r2SCAN+U gives KV₂F₆ (#123) a calculated density of 3.29 g cm⁻³ and an energy above the convex hull of competing phases of 5 meV/atom.
r2SCAN meta-GGA predicts that Zr3Ta5V16 (P-43m) has a calculated density of 8.91 g cm⁻³, an energy above the convex hull of competing phases of 63 meV/atom, a cohesive energy E_c of 5.51 eV atom⁻¹ and a N(E_F) of 1.65 per eV per atom.
r2SCAN+rVV10 predicts that CsMn2Cl6 (P21/m) has a formation energy of -1.72 eV atom⁻¹.
HSE06 hybrid DFT predicts that Cs2RbInBr6 (Fm-3m) has a theoretical direct gap E_g^dir of 3.92 eV.
r2SCAN+rVV10 gives NaLaVO4 (P4/nmm) a formation energy of -3.00 eV atom⁻¹.
r2SCAN meta-GGA gives Ba3Cr2O8 (R-3m) a calculated density of 5.25 g cm⁻³, an energy above the convex hull of competing phases of -35 meV/atom, a cohesive energy E_c of 5.48 eV atom⁻¹ and a N(E_F) of 0.10 per eV per atom. In the lab, it shows a density of 5.25 g/cm³ (hexagonal, 298 K).
GGA-PBE predicts that YbMgSi (#62) has a calculated density of 5.68 g cm⁻³, an energy above the convex hull of competing phases of 14 meV/atom, a cohesive energy E_c of 3.05 eV atom⁻¹ and a N(E_F) of 0.77 per eV per atom.
GGA-PBE gives LiIrB (#70) a calculated density of 9.44 g cm⁻³, an energy above the convex hull of competing phases of 63 meV/atom, a cohesive energy E_c of 5.52 eV atom⁻¹ and a N(E_F) of 0.09 per eV per atom.
r2SCAN meta-GGA gives Eu₂CoH₆Cl (#166) a volume of 12.9 Å3/atom.
r2SCANh predicts that ZnIn2Te4 (I-4) has a volume of 34.2 Å3/atom.
GGA-PBE predicts that Li2Y3Al9 (Immm) has a net magnetic moment μ of 0.00 μB per atom.
r2SCAN+rVV10 predicts that Ca₃N₂ (#164) has a formation energy of -0.92 eV atom⁻¹. When Ca3N2 (Ia-3) is measured, the formation enthalpy is -103.2 kcal/mol.
r2SCAN+rVV10 predicts that USb2O6 (Cmc21) has a net magnetic moment μ of 0.00 μB per atom.
r2SCAN meta-GGA gives KEu₂Mg₄Ge₄ (#71) a maximum atomic magnetic moment μ_max of 6.81 Bohr magnetons, a magnetisation μ_0M of 0.00 T, a magnitude of the spin polarisation P at the Fermi energy of 0.0 % and an energy by which FM order is favored over the best competing order of -3 meV per magnetic atom.
PBE linear response gives Mn₂BiSb (#164) (transition: Curie) a linear-response Curie–Weiss temperature Θ_CW of 777 K, a spin-wave bandwidth (linear response) of 184 meV and a linear-response spin-wave stiffness constant of 561 meV Å².
r2SCAN+rVV10 predicts that PdICl (#29) has a calculated density of 5.57 g cm⁻³ and a cohesive energy E_c of 2.87 eV atom⁻¹.
r2SCAN meta-GGA gives ZnAuGaO₃ (#160) a volume of 12.0 Å3/atom.
r2SCAN+rVV10 gives MgSO4 (R-3) a formation energy of -2.00 eV atom⁻¹. In the lab, MgSO4 (orthorhombic) shows a formation enthalpy of -1284.9 kJ/mol (298 K).
r2SCAN meta-GGA gives KBS₂ (#167) a calculated density of 1.90 g cm⁻³, an energy above the convex hull of competing phases of -51 meV/atom and a cohesive energy E_c of 4.26 eV atom⁻¹.
HSEsol gives CdGaAlS₄ (#82) a formation energy of -0.97 eV atom⁻¹.
HSE06 hybrid DFT predicts that Cs₃LiSn₄ (#63) has a theoretical direct gap E_g^dir of 0.56 eV.
r2SCAN+rVV10 predicts that YOCl (P213) has a volume of 17.9 Å3/atom. When YOCl (P4/nmm) is measured, the volume is 16.75 Å³/atom (diffraction).
GGA-PBE gives Y₂Co₇ (#166) a formation energy of -0.15 eV atom⁻¹.
r2SCAN meta-GGA gives Pd8Pt4Te5 (I4/m) a volume of 18.1 Å3/atom.